Simulation summary

DFT (PBEsol) gives Ga4AlAsBi4 [R3m] (remark: without LO-TO splitting) a highest optical phonon frequency at Γ of 287 cm-1.

r2SCAN meta-GGA gives ordered Sn0.5Ge0.5As [I-42d] (cell parameters taken from ZnGeAs2) (remark: without LO-TO splitting) a highest optical phonon frequency at Γ of 272 cm-1.

HSE06 hybrid DFT predicts that Pb2CdSnSe4 [R3m] (-1.6% uniaxial strain along [0001]) (remark: without LO-TO splitting) has a highest optical phonon frequency at Γ of 161 cm-1.

DFT (PBEsol) gives Sc2Sr2O2S3 [C2/m] (remark: without LO-TO splitting) a highest optical phonon frequency at Γ of 671 cm-1.

PET-OMAD-S (machine-learned potential) gives Ti3InGa2 [P4/mmm] (remark: without LO-TO splitting) a highest optical phonon frequency at Γ of 261 cm-1.

PET-OMat-S (machine-learned potential) gives SnNi [P6_3/mmc] (cell parameters taken from PtSn) (remark: without LO-TO splitting) a highest optical phonon frequency at Γ of 136 cm-1.

SevenNet-0 (machine-learned potential) gives Li2HgPbO4 [I-42m] (remark: doubtful: it relaxed to a cell whose proportions differ from the given one's by over 8%; without LO-TO splitting) a highest optical phonon frequency at Γ of 482 cm-1.

PET-MAD-S 1.6 (machine-learned potential) predicts that ordered Mg0.2Cd0.2Zn0.6Se [R3m] (remark: without LO-TO splitting) has a highest optical phonon frequency at Γ of 326 cm-1.

HSE06 hybrid DFT predicts that CuAgCl6 [P312] (remark: without LO-TO splitting) has a highest optical phonon frequency at Γ of 261 cm-1.

DFT (PBEsol) gives PbZnCu2Se4 [I-42m] (remark: without LO-TO splitting) a highest optical phonon frequency at Γ of 223 cm-1.

DFT (PBEsol) gives Ni3AgAu2In6 [R-3] (remark: without LO-TO splitting) a highest optical phonon frequency at Γ of 228 cm-1.

MACE-MPA-0 (machine-learned potential) gives B8 baria (remark: without LO-TO splitting) a highest optical phonon frequency at Γ of 372 cm-1. In experiments on BaO (Fm-3m), the highest zone-centre phonon is 146 cm⁻¹ (infrared TO mode).

PET-OMat-S+D3(BJ) (machine-learned potential) predicts that Sn3Si2Ge [Imm2] (biaxially strained by -1.5% in the (001) plane, cell otherwise fixed) (remark: without LO-TO splitting) has a highest optical phonon frequency at Γ of 396 cm-1.

rVV10 predicts that ordered GeS0.5Se1.5 [P-1] (remark: without LO-TO splitting) has a highest optical phonon frequency at Γ of 288 cm-1.

r²SCAN+D3(BJ) gives Mo2SnWS8 [P-6m2] (remark: without LO-TO splitting) a highest optical phonon frequency at Γ of 456 cm-1.

DFT (PBEsol) gives Al2NP [Pmn21] (at 12 GPa) (remark: without LO-TO splitting) a highest optical phonon frequency at Γ of 687 cm-1.

r2SCAN meta-GGA gives CdLi2GeBr6 [R3] (cell parameters taken from Li2CdSnBr6) (remark: without LO-TO splitting) a highest optical phonon frequency at Γ of 214 cm-1.

DFT (PBEsol) predicts that Pt10RhIr [I4/mmm] (remark: without LO-TO splitting) has a highest optical phonon frequency at Γ of 210 cm-1.

r2SCAN meta-GGA gives ordered PbSe0.8Te0.2 [R-3m] (under 2 GPa pressure) (remark: without LO-TO splitting) a highest optical phonon frequency at Γ of 154 cm-1.

r2SCAN meta-GGA predicts that Al5PAs3Sb [Imm2] (remark: without LO-TO splitting) has a highest optical phonon frequency at Γ of 423 cm-1.

DFT (PBEsol) gives ZrBiCuS4 [Imma] (remark: without LO-TO splitting) a highest optical phonon frequency at Γ of 344 cm-1.

r²SCAN+D3(BJ) gives SnCl3 [C2/m] (under 8 GPa pressure) (remark: doubtful: the cells may differ in a second way, such as a distortion that only some of them made, so their differences needn't come from the stated change; without LO-TO splitting) a highest optical phonon frequency at Γ of 383 cm-1.

SevenNet-0 (machine-learned potential) predicts that Sc6Al2O [Fm-3m] (remark: without LO-TO splitting) has a highest optical phonon frequency at Γ of 359 cm-1.

MACE-MPA-0 (machine-learned potential) gives ScYGe2O7 [C2] (biaxially strained by -2.4% in the (001) plane, cell otherwise fixed) (remark: without LO-TO splitting) a highest optical phonon frequency at Γ of 864 cm-1.

PET-OMat-S (machine-learned potential) predicts that TaB3 [C2/m] (remark: without LO-TO splitting) has a highest optical phonon frequency at Γ of 881 cm-1.

HSEsol predicts that Hf2CuGe [P4/mmm] (remark: without LO-TO splitting) has a highest optical phonon frequency at Γ of 216 cm-1.

r2SCAN meta-GGA predicts that VSr3PO8 [R3m] (under 5 GPa pressure) (remark: without LO-TO splitting) has a highest optical phonon frequency at Γ of 1050 cm-1.

r²SCAN+D4 gives HgLi2Br4 [I-42m] (under 1.5 GPa pressure) (remark: without LO-TO splitting) a highest optical phonon frequency at Γ of 358 cm-1.

HSE06 hybrid DFT gives SnIn2Au3 [R32] (remark: without LO-TO splitting) a highest optical phonon frequency at Γ of 149 cm-1.

HSEsol gives SnPtLa [P-6m2] (remark: without LO-TO splitting) a highest optical phonon frequency at Γ of 182 cm-1.

DFT (PBEsol) predicts that Ga2YSi2 [P-3m1] (remark: without LO-TO splitting) has a highest optical phonon frequency at Γ of 332 cm-1.

r2SCAN meta-GGA gives ordered In0.5Al0.5P [P3m1] ((0001) biaxial strain, ε = +1.5%) (remark: without LO-TO splitting) a highest optical phonon frequency at Γ of 412 cm-1.